First-principles data

| Formula | Symmetry | Case | Theory | Remark | Result | experimental value |
|---|---|---|---|---|---|---|
| CoNi2Ag3Sn6 | Pm, No. 6 | - | HSE06 | - | DOS near EF (about ±0.4 eV) 0.316 states/eV per atom | - |
| CO2 (carbon dioxide) | P42/mnm, No. 136 | P = 2 GPa | rVV10 | - | volume 12.3 Å^3/atom | CO2 (Pa-3) at ambient pressure: volume = 14.82 Å³/atom (150 K, diffraction) |
| ScMn2 | Fd-3m | - | MACE-MPA-0 (machine-learned potential) | without LO-TO splitting | highest-frequency Γ mode without LO–TO splitting 268 cm⁻¹ | - |
| BiInF6 | P3, No. 143 | - | optPBE-vdW | doubtful: it includes the strain energy of another functional's geometry | energy relative to the R-3 ordering 2.303 meV atom⁻¹ | - |
| ordered Rb0.5K0.5PbP | P3m1, No. 156 | - | PBEsol | doubtful | direction-averaged optical dielectric constant 10.54; static refractive index n(0) averaged over directions 3.247 | - |
| SrAuBi | P-6m2, No. 187 | - | MS-PBEl | - | DOS near EF (about ±0.2 eV) 0.269 states/eV per atom; average Fermi velocity 3.922 10⁵ m/s | - |
| MgS (magnesium monosulfide) | P42/mnm, No. 136 | - | HSE06 | - | enthalpy of formation -1.53 eV per atom | MgS (rock salt, Fm-3m): formation enthalpy = -346 kJ/mol |
| Hf2W2C3 | C2/m, No. 12 | - | r2SCAN | - | volume 12.6 Å^3/atom | - |
| HfSn2PtS8 | P3m1, No. 156 | (0001) plane strained biaxially by +3.6% | TM | - | median of the energy distribution of optical transitions 4.098 eV | - |
| β-niobium hemicarbide | - | - | r2SCAN | - | a-axis lattice constant 5.430 Å; c 4.946 Å; ρ 7.803 g cm⁻³; average distance from each atom to its closest neighbor 2.188 Å; shortest Nb–neighbor distance in the first coordination shell 2.185 Å; maximum first-shell bond length around niobium 2.209 Å | a = 5.417, c = 4.972 Å (hexagonal); Nb2C (phase not stated): density = 7.8 g/cm³ |
| RuVCoGa | F-43m, No. 216 | - | r2SCAN-L | - | magnetic moment per atom 0.25 μB per atom | RuVCoGa (alloy, Pm-3m): saturation moment per atom = 0.21 μB (5 K, VSM magnetisation isotherm up to 40 kOe) |
| Zr4AlCdC2 | P-6m2, No. 187 | - | PET-MAD-S 1.6 (machine-learned potential) | - | lowest zone-centre optic mode frequency (negative when imaginary) 52.95 cm⁻¹ | - |
| Y2OS2 | P4/nmm, No. 129 | fixed Bi2OS2 cell | rVV10 | - | elastic stiffness constant C33 97.03 GPa; elastic stiffness constant C44 3.77 GPa; Poisson's ratio (Voigt–Reuss–Hill average) 0.349 | - |
| ZrTi2N | Cmmm | - | WC | - | volume 14.8 Å^3/atom | - |
| Ba2LuRuO6 | Fm-3m | started as R-3 | PBEsol+DMFT | not the ground state | long-time d-shell moment in the paramagnet (maximum over sites) 2.346 μ_B; instantaneous d-shell moment (maximum over sites) 2.664 μ_B | - |
| WIr4 | I4/m | - | PBEsol | - | volume 14.3 Å^3/atom | - |
| ordered Cd0.25Hg0.75S | Amm2, No. 38 | - | PBEsol | - | energy relative to the I-42m ordering -0.485 meV atom⁻¹ | - |
| Li2BeSiTe4 | P1, No. 1 | (001) plane strained biaxially by +4.5% | sX-LDA | - | calculated lowest direct band-gap energy E_dir 0.904 eV | - |
| Ru4AuGa5 | P4/mmm, No. 123 | - | SG4 | - | DOS near EF (about ±0.2 eV) 0.579 states/eV per atom | - |
| Zr8Co2N | C2/m, No. 12 | uniaxial strain ε = -2.4% along [010] | r2SCAN | - | E_strained − E_unstrained 5.484 meV atom⁻¹; tension-positive uniaxial stress -3.996 GPa | - |
| ScAg2BiS4 | P2/m, No. 10 | - | LDA | - | calculated band gap 0.59 eV | - |
| Mg2ScWO6 | C2/m, No. 12 | - | SevenNet-0 (machine-learned potential) | - | G_VRH 69.86 GPa; E_VRH 182.5 GPa; Poisson's ratio (Voigt–Reuss–Hill average) 0.306; polycrystalline longitudinal sound velocity 6.811 km s⁻¹; aggregate shear-wave velocity VS 3.599 km s⁻¹; Debye temperature ΘD from the average sound velocity 530.7 K | - |
| Hf4AlC2Se | P-6m2, No. 187 | (0001) plane strained biaxially by +1.5% | optB86b-vdW | - | DOS near EF (about ±0.2 eV) 0.200 states/eV per atom | - |
| Ba4SnH10 | I4/m, No. 87 | - | r2SCAN | - | CBM effective mass 0.80 m_0 | - |